Calculated properties

At the rVV10 level, rhombohedral potassium metaborate (No. 167) shows a lattice parameter a of 12.790 Å and a c-axis lattice parameter of 7.155 Å. In experiments on KBO2 (R-3c), a = 12.76, c = 7.34 Å (X-ray diffraction).
According to revPBE+D3, orthorhombic strontium hydroxide (No. 62) has a lattice parameter a of 9.866 Å, a b-axis lattice constant of 3.917 Å and a c-axis lattice parameter of 6.028 Å.
According to PBEsol, calcite-type iron borate (No. 167) has a lattice parameter a of 4.609 Å and a c-axis lattice parameter of 14.345 Å. Experiment gives it a = 4.626, c = 14.493 Å (rhombohedral calcite structure, single crystal).
At the PBE0 level, cubic carbon (No. 227) shows a lattice parameter a of 3.545 Å. Experiment gives it a = 3.567 Å (diamond, 300 K).
At the rVV10 level, monticellite (calcium magnesium orthosilicate) shows a lattice parameter a of 11.146 Å, a b-axis lattice constant of 6.413 Å and a c-axis lattice parameter of 4.867 Å. In the lab, CaMgSiO4 (Pnma) shows a = 11.11, b = 6.389, c = 4.828 Å (diffraction, on the paper's own axes).
According to HSEsol, beta-MnS (F-43m) has a lattice parameter a of 5.551 Å. When it is measured, a = 5.59 Å (B3).
According to B3LYP, orthorhombic BaGd<sub>2</sub>ZnO<sub>5</sub> (No. 62) has a lattice parameter a of 12.602 Å, a b-axis lattice constant of 5.822 Å and a c-axis lattice parameter of 7.257 Å. Experiment gives it a = 12.497, b = 5.776, c = 7.16 Å (diffraction, on the paper's own axes).
At the SCAN level, cubic cesium tin chloride (No. 221) shows a lattice parameter a of 5.550 Å. In the lab, CsSnCl3 (Pm-3m) shows a = 5.589 Å (powder XRD).